Computed values

We ran MACE-MPA-0+D3(BJ) (machine-learned potential) on Ba1 O6 Sr1 Zr2 (Fm$\bar{3}$m, cubic) and found that its volume is 15 Å³/atom.
We ran GW (G₀W₀@PBE) on anatase TiO$_{2}$ and found that its calculated band gap is 3.5 eV. In the lab, it shows a band gap of 3.2 eV (anatase).
When Li2 Ni1 S4 Ti1 (P2/m, monoclinic) (uniaxially strained by -2% along [001]) is calculated with PET-OMat-S (machine-learned potential), the energy relative to the unstrained cell is 1.398 meV/atom and the uniaxial stress, positive in tension is -1.317 GPa.
When Hf1 Se6 Ta1 V1 (P3m1, trigonal) (+3% isotropic strain within the (0001) plane) is calculated with r²SCAN, the calculated band gap is 0.0 eV.
When In1 N4 Sc2 Y1 (P2/m, monoclinic) (+1.5% isotropic strain within the (001) plane) is calculated with PBEsol, the lattice constant a is 5.697 Å, the lattice constant b is 3.319 Å, the lattice constant c is 5.654 Å, the density is 5.792 g/cm³, the mean distance to the nearest neighbour is 2.287 Å and the shortest distance from N to its first shell of neighbours is 2.247 Å.
We ran LDA on Si1 Ta2 (I4/mcm, tetragonal) (remark: doubtful: it includes the strain energy of another functional's geometry) and found that its formation energy is -0.6 eV/atom. Measurements on it find a formation enthalpy of -30 kcal/mol (298 K).
We ran PBEsol on YAP (YAlO$_{3}$) and found that its volume is 10 Å³/atom. As measured, YAlO3 (P63/mmc) has a volume of 12.34 Å³/atom (diffraction).
We ran RPBE on TiHfSi2 (Pmm2) (on the lattice of TiTaSi2) and found that its density of states within about 0.2 eV of the Fermi level is 0.558 states/eV per atom and its mean Fermi velocity is 4.055 10⁵ m/s.
When Mg5 S4 Se1 (R3m, rhombohedral) is calculated with PBE, the mean electron effective mass is 0.25 m_e.
We ran PBEsol on S1 Te2 V2 (P$\bar{6}$m2, hexagonal) (↑↓↑↓ spin stacking of (11$\bar{2}$0) planes) and found that its density is 6.029 g/cm³ and its mean distance to the nearest neighbour is 2.492 Å.
When Hf1 O8 Ti1 Zr2 (C222, orthorhombic) (-3% isotropic strain within the (001) plane) is calculated with PBE (remark: doubtful), the hole mass (harmonic mean over directions) is 2.453 m_e.
When HFeO2 (Pmn21) is calculated with PBEsol, the volume is 7 Å³/atom. As measured, HFeO2 (Cmc21) has a volume of 9.31 Å³/atom (diffraction).